GGA-PBEsol predicts that Rb (Im-3m) has a volumetric mass density of 1.650 g/cc, a nearest-neighbor distance averaged over all atoms of 4.817 angstrom, a unit cell dimension a of 5.562 angstrom and a mean distance between the rubidium site and the 8 closest atoms of 4.817 angstrom. Experimentally, it has a density of 1.532 g/cm³ (at STP) and a = 5.59 Å (bcc).
GGA-PBEsol gives K₄PtNi (R3̄m) (uniaxial [11̄00] strain of +2%, laterally clamped) (remark: doubtful) an electronic DOS in a window of about ±0.2 eV centered on the Fermi energy of 0.776 states/eV per atom and a maximum site-projected spin moment of 0.145 μ_B.
rVV10 gives B11 ZrAg an enthalpy of formation of -0.13 eV per atom.
optB86b-vdW predicts that HfCoCuAl (Pmm2) has an electronic DOS in a window of about ±0.2 eV centered on the Fermi energy of 0.695 states/eV per atom and an average electron speed at the Fermi level of 3.669 10⁵ m/s.
r²SCAN gives Y₂TaNbO₈ (C2) a volume per atom of 12.3 Å3/atom.
r2SCAN+rVV10 gives Pb2SeCTe5 (P3m1) a theoretical VBM–CBM gap of 0.00 eV.
GGA-PBE gives BaSrPb₂O₆ (P4/mmm) (remark: doubtful) an electronic DOS in a window of about ±0.2 eV centered on the Fermi energy of 0.106 states/eV per atom.
GGA-PBEsol predicts that Gd₂TiAlO₆ (P4/mmm) has an enthalpy of formation of -3.26 eV per atom.
LDA gives SnSi₂O₆ (C222) (remark: doubtful: it includes the strain energy of another functional's geometry) an enthalpy of formation of -2.59 eV per atom.
PET-OMat-S (machine-learned potential) predicts that V₂MnSi (Fm3̄m) has a volume per atom of 12.5 Å3/atom.
GGA-PBE gives Sc₄Te₂Se (R3̄m) an electronic DOS in a window of about ±0.2 eV centered on the Fermi energy of 1.016 states/eV per atom.
PET-OMat-S (machine-learned potential) predicts that Cu2Sb-type MnAlGe (P4/nmm) (-2% axial strain in the [001] direction) has a volume per atom of 14.7 Å3/atom. Experiment gives unstrained MnAlGe (P4/nmm) a volume of 15.15 Å³/atom (diffraction).
LDA predicts that B2 RhAl (Pm3̄m) has an enthalpy of formation of -1.08 eV per atom. Measurements on RhAl (Pm-3m) find a formation enthalpy of -212.7 kJ/mol (powder, direct synthesis calorimetry).
GGA-PBEsol gives ScAs (Fm3̄m) (under 16 GPa pressure) an electronic DOS in a window of about ±0.2 eV centered on the Fermi energy of 0.136 states/eV per atom.
PBE+D3(BJ) gives 1T-TaSe₂ (P3̄m1) (-0.75% (0001) biaxial strain) a unit cell dimension a of 3.412 angstrom, a c of 6.165 angstrom, a volumetric mass density of 9.052 g/cc, a nearest-neighbor distance averaged over all atoms of 2.591 angstrom, a minimum first-shell distance around Se of 2.591 angstrom and a longest Se–X distance (X = first-shell neighbor) of 2.591 angstrom. As measured, unstrained TaSe2 (1T, P-3m1) has a = 3.477, c = 6.272 Å and a density of 8.569 g/cm³.
GGA-PBEsol predicts that YScInN₃ (P3m1) has a static relative permittivity of 45.4.